Calculated properties

CH4N2S (thiourea) (No. 18) by optB88-vdW → calculated minimum direct band gap 3.515 eV
Zr3GeO8 (No. 121), shear strain of +1.2% between the [001] and [110] directions by HSE06 → calculated minimum direct band gap 5.980 eV, elastic strain energy 0.129 meV atom⁻¹, shearing stress 0.308 GPa
C19H15NO6S4 (No. 2) by DSH → calculated minimum direct band gap 2.788 eV
CBrN (No. 44) by HSE06+D3 → calculated minimum direct band gap 6.604 eV, direction-averaged hole mass m_h (harmonic mean) 1.572 mₑ
InHg2NaS4 (No. 8), lattice fixed to that of AgHg2InS4 by vdW-DF3-opt2 → calculated minimum direct band gap 0.403 eV
alpha-magnesium pyrovanadate, ε_[010] = -1%, uniaxial by HSE06 → calculated minimum direct band gap 4.932 eV, elastic strain energy 0.511 meV atom⁻¹, longitudinal stress in uniaxial tension (+) or compression (−) -1.422 GPa
CdPb5S3Te3 (No. 156) by PBEsol → calculated minimum direct band gap 0.251 eV
Ca3SiO (No. 74), ε_[010] = -0.5%, uniaxial by HSE06 → calculated minimum direct band gap 0.576 eV, elastic strain energy 0.234 meV atom⁻¹, longitudinal stress in uniaxial tension (+) or compression (−) -0.623 GPa [observed: unstrained Ca3SiO (Imma): band gap = 0.87 eV (powder, diffuse reflectance)]
C6H6ClN (P21/m) by r2SCANh → calculated minimum direct band gap 4.741 eV
Pb5S2SeTe2 (I4mm), +2% biaxial strain in the (110) plane by HSE06 → calculated minimum direct band gap 1.135 eV
C12H24N2S2 (P-1), at 4.5 GPa by GW (G₀W₀@r2SCAN) → calculated minimum direct band gap 4.095 eV
YVO4 (I41/amd) by SCAN+rVV10 → calculated minimum direct band gap 3.384 eV [observed: band gap = 3.8 eV (zircon, single crystal, optical absorption and reflectance)]
Na2H16SO12 (P-1), +0.75% biaxial strain in the (001) plane by rVV10 → calculated minimum direct band gap 4.864 eV
Ca5BaO6 (No. 12), lattice fixed to that of BaSr5O6 by MS2 → calculated minimum direct band gap 3.370 eV
C2H6Hg (No. 14) by mTASK → calculated minimum direct band gap 6.436 eV
C4H5NO4Se (No. 2) by HSE06+D3(BJ) → calculated minimum direct band gap 4.796 eV
K2Zr2O5 (C2/m), on the lattice of K2Ti2O5 by B3LYP → calculated minimum direct band gap 5.886 eV, median optical transition energy 11.04 eV
BeCd3Se4 (No. 160) by evGW0@PBEsol → calculated minimum direct band gap 1.707 eV
CuLaBaS2Se (No. 63), -1.5% biaxial strain parallel to (100) by HSE06 → calculated minimum direct band gap 2.381 eV
TeS2 (tellurium disulfide) (No. 166) by r2SCAN+D3(BJ) → calculated minimum direct band gap 0.617 eV
C5H11NO5 (Cc), at 4 GPa by rev-vdW-DF2 → calculated minimum direct band gap 4.882 eV
Se (selenium) (No. 58) by B3LYP → calculated minimum direct band gap 2.610 eV [observed: Se (P3221): smallest direct gap = 1.95 eV (at an unstated temperature)]
C6H3F3 (No. 15) by r2SCAN0 → calculated minimum direct band gap 6.600 eV
LuAuSSe (C2/m) by HSE06 → calculated minimum direct band gap 1.889 eV
PtHgF6 (R-3), +1.6% uniaxial strain along [0001] by MS0 → calculated minimum direct band gap 2.031 eV
C8H8BrNO2 (No. 4) by DD-r2SCANH → calculated minimum direct band gap 5.120 eV
Ba2Ge2AsP3 (No. 5), uniaxially strained by +1.6% along [001], zero transverse strain by HSE06 → calculated minimum direct band gap 1.405 eV, elastic strain energy 2.091 meV atom⁻¹, longitudinal stress in uniaxial tension (+) or compression (−) 1.600 GPa
Pb2Hf7O16 (R-3), +3.6% shear strain between [1-100] and [0001] by PBEsol → calculated minimum direct band gap 3.648 eV
UCdBa2O6 (No. 225) by HSE06 → calculated minimum direct band gap 3.678 eV
Pb3O4 (lead tetroxide) (No. 55), uniaxially strained by +1% along [100], zero transverse strain by HSEsol+SOC → calculated minimum direct band gap 2.542 eV, direction-averaged hole mass m_h (harmonic mean) 0.722 mₑ
C6H4Br2S (P21/c), at 1.5 GPa by PBEsol+D3(BJ) → calculated minimum direct band gap 2.564 eV
Li2MgCl4 (Cmmm), on the lattice of Li2MgBr4 by HSE06 → calculated minimum direct band gap 6.603 eV, direction-averaged hole mass m_h (harmonic mean) 2.790 mₑ